Calculated properties

[PET-MAD-S 1.6 (machine-learned potential)] HgPb2Sr4 in R-3m: shear modulus (Hill average) = 20.36 GPa, Young's modulus (Hill average) = 48.83 GPa, elastic constant C11 = 54.14 GPa, elastic constant C12 = 13.16 GPa, elastic constant C13 = 14.03 GPa, elastic constant C33 = 53.07 GPa
[HISS] Ir9PdW2 in P4/mmm, neutral iridium on the tungsten site, cell size N_atoms = 48: density of states within about 0.4 eV of the Fermi level = 0.427 states/eV per atom
[HSE06+D3(BJ)] O2STeZr2 in Cm: computed band gap = 0.74 eV
[GGA-PBEsol] ilmenite-type O3SnZn in R-3, substitutional cobalt on the tin site, substitution level 1/8: net spin moment of the cell = 1 μB, largest spin moment on one atom = 0.727 μB
[r²SCAN+SOC] AlHfPt in P-62m, (10-10) facet, 6.1 Å slab: computed band gap = 0.00 eV
[MACE-MPA-0 (machine-learned potential)] BaGa2LaPd2 in P-3m1: shear modulus (Hill average) = 16.96 GPa, Young's modulus (Hill average) = 46.05 GPa, elastic constant C11 = 83.83 GPa, elastic constant C12 = 53.63 GPa, elastic constant C13 = 42.01 GPa, elastic constant C33 = 58.49 GPa
[EAM (force field)] Co3Fe3Ni2 in R-3m: shear modulus (Hill average) = 51.61 GPa, Young's modulus (Hill average) = 139.3 GPa, elastic constant C11 = 269.5 GPa, elastic constant C12 = 113.8 GPa, elastic constant C13 = 82.19 GPa, elastic constant C33 = 293.3 GPa
[r2SCAN meta-GGA] In2Pd in I4/mcm, neutral nitrogen at an interstitial site, cell size N_atoms = 24: density of states within about 0.4 eV of the Fermi level = 0.378 states/eV per atom
[GGA-PBEsol] Sc2TaNbO8 in Cm: volume = 13.6 Å³/atom
[PET-OMAD-S (machine-learned potential)] Mo5Pt4 in I4/mmm, (110) facet, 5.9 Å slab: surface energy = 2.34 J/m2
[GGA-PBEsol] MoZn2Zr3 in Cmmm: bulk modulus = 127 GPa
[BEEF-vdW] FeNi9Zn2 in P4/mmm, neutral nickel vacancy (site 1 of 4), vs. pure elements, 48 atoms/cell (remark: doubtful: it includes the strain energy of another functional's geometry): defect formation energy = 1.48 eV
[optB86b-vdW] V4W in R-3m, (10-11) facet, 10.6 Å slab: density of states within about 0.2 eV of the Fermi level = 1.319 states/eV per atom
[rev-vdW-DF2] MoO2, thin (110)-oriented layer, ~10 Å thick, outermost O replaced by S: work function = 5.17 eV
[DD-RSH-CAM] β-BiO4Ta, substitutional carbon on the oxygen site (site 2 of 8), doped with 3.12% carbon: computed widest gap near the Fermi level = 2.752 eV, computed gap between filled and empty levels = 2.752 eV, net spin moment of the cell = 2 μB, largest spin moment on one atom = 1.167 μB; vs expt.: undoped BiO4Ta (P-1): band gap = 2.77 eV (powder, UV-visible diffuse reflectance)
[AM05] GeRh2SiSr in I4mm, neutral germanium vacancy, vs. pure elements, 25 atoms/cell (remark: doubtful: it includes the strain energy of another functional's geometry): defect formation energy = 3.08 eV
[MACE-MPA-0 (machine-learned potential)] MnFeGe in Pnma: energy of formation = -0.13 eV/atom
[r2SCAN meta-GGA] Mo4Nb6TaTi in Immm: mean distance from Ta to its 8 nearest neighbours = 2.833 Å
[r2SCAN meta-GGA] GeS3Sc4 in I4/mmm, (100) facet, 5.2 Å slab (remark: doubtful): work function = 3.36 eV
[GGA-PBEsol] BiGaO6Te in P312, (11-20) facet, 7.8 Å slab: surface energy = 1.12 J/m2
[PET-MAD-S 1.6 (machine-learned potential)] Ag3Al4 in R-3m, (11-20) facet, 7.4 Å slab: surface energy = 1.05 J/m2
[GGA-PBEsol] Ir2Rh3Co5 in P3m1, Fe substituting for Co (site 3 of 5), 6.67% Fe: density of states within about 0.4 eV of the Fermi level = 1.240 states/eV per atom, spin polarisation near the Fermi level = -7.75 %, net spin moment of the cell = 26.25 μB, largest spin moment on one atom = 2.592 μB
[GGA-PBEsol] Ba2InSr in P1, substitutional lanthanum on the barium site (11-fold site), substitution level 1/16: density of states within about 0.4 eV of the Fermi level = 1.349 states/eV per atom
[GGA-PBEsol] L12 ZrAl3 in Pm-3m, Nb substituting for Zr, 1 in 8: substitution energy = 0.96 eV
[HSE06 hybrid DFT] LaNi2PSn in P4/nmm, (100) facet, 10.6 Å slab: computed band gap = 0.00 eV
[r2SCAN meta-GGA] Br6Rb2Zr, thin (111)-oriented layer, with a thickness of about 12 Å, orientation given in the ordered crystal's own axes: electron affinity = 3.43 eV
[HSE06 hybrid DFT] V4GeSiN2 in P-6m2, (11-20) surface, 4.4 Å film: density of states within about 0.2 eV of the Fermi level = 0.296 states/eV per atom
[HSE06 hybrid DFT] Rh2RuTa in P4/mmm, neutral ruthenium on the tantalum site, cell size N_atoms = 32: density of states within about 0.4 eV of the Fermi level = 0.485 states/eV per atom
[HSE06 hybrid DFT] Cd2OSe in I-42d, (110) facet, 7.9 Å slab: electron affinity = 4.40 eV
[BEEF-vdW] Cd4SnS3Te2 in R3m (remark: doubtful: it includes the strain energy of another functional's geometry): energy of formation = -0.39 eV/atom
[MACE-MPA-0 (machine-learned potential)] CuGa2Pd3 in P4/mmm: elastic constant C11 = 133.9 GPa, elastic constant C12 = 153.2 GPa, elastic constant C13 = 116.7 GPa, elastic constant C33 = 198.3 GPa, elastic constant C44 = 44.97 GPa
[SevenNet-0 (machine-learned potential)] Ca3Zn9In2Ga in Fmm2: elastic Debye temperature = 158.1 K